| formula | symmetry | functional | result | measured |
|---|---|---|---|---|
| LiLuMg12Se13S | P3m1 | HSE | theoretical direct band gap 1.60 eV | - |
| löllingite (As2Fe) | - | strained cells' stresses (r2SCAN) | input longitudinal modulus for the AMSET calculation 319 GPa | - |
| monoclinic CdCu2S3SiTe | Cm, no. 8 | Boltzmann equation in r2SCAN | fractional contribution of intermode tunnelling to κph at T = 300 K from the phonon Boltzmann equation in r2SCAN 2.89 %; κL,max/κL,min at 300 K (r2SCAN, BTE) 1.21; lowest directional κL at 300 K (r2SCAN, phonon BTE) 3.11 W/m·K; r2SCAN BTE mode-averaged phonon linewidth normalized by frequency at 300 K 3.80 %; isotropic average of the lattice thermal conductivity tensor at 300 K (Boltzmann transport, r2SCAN meta-GGA) 3.40 W/m·K | - |
| CoGeO3 | C2/c | r2SCAN+U | volume 11.1 Å³ per atom | volume 11.11 Å³/atom (diffraction) |
| monoclinic O11Ta2Zr3 | C2, no. 5 | r²SCAN | mass density 5.95 g/cm^3; energy above the convex hull of competing phases 32 meV atom⁻¹; cohesive energy 7.44 eV atom⁻¹ | - |
| BeGe4Te5 | P3m1 | r2SCAN+rVV10 | magnetization M 0.00 Bohr magnetons per atom | - |
| orthorhombic BrNbO2 | Pnma, no. 62 | r2SCAN+rVV10 with independent particles and HSE06's gap | Abbe value 11.6; difference in optical absorption threshold between polarizations 0.09 eV; independent-particle electronic dielectric constant 5.29; maximum theoretical power conversion efficiency (PCE) of a solar absorber layer 500 nm thick 4.6 %; absorption coefficient at 589 nm 0.00 per μm | - |
| trigonal MoScTc7Zr3 | P3m1, no. 156 | r²SCAN | bulk modulus 216 GPa | - |
| orthorhombic CuGaS2(010) slab | Pna21, no. 33 | r²SCAN | ionization energy 5.42 eV | - |
| tetragonal AlCu2GaSe4 | I-42m, no. 121 | r²SCAN | r2SCAN high-frequency relative permittivity 8.23 | CuAl0.5Ga0.5Se2 (alloy, I-42d): electronic permittivity 5.44 (single crystal, along c, from reflectivity at 3000-4000 cm-1, infrared reflectivity) |
| orthorhombic Lu2O3Sc | Pmmn, no. 59 | r²SCAN | bulk modulus 128 GPa | - |
| tetragonal Nb2O6Ti | P42/mnm, no. 136 | r²SCAN | ΔHf -2.94 eV atom⁻¹ | - |
| orthorhombic ISbTe | Pnma, no. 62 | r2SCAN+D4 | mass density 5.76 g/cm^3; energy above the convex hull of competing phases -24 meV atom⁻¹ | density 5.96 g/cm³ (298 K, X-ray) |
| rhombohedral Cu4S24Ti11 | R-3, no. 148 | HSE | theoretical direct band gap 0.74 eV; mass density 3.53 g/cm^3; energy above the convex hull of competing phases 49 meV atom⁻¹ | - |
| monoclinic Hf7O20Sn3 | P2/c, no. 13 | HSE | ΔHf -3.03 eV atom⁻¹ | - |
| cubic Ca3Hg3Sb4 | I-43d, no. 220 | r²SCAN | volume 27.5 Å³ per atom | - |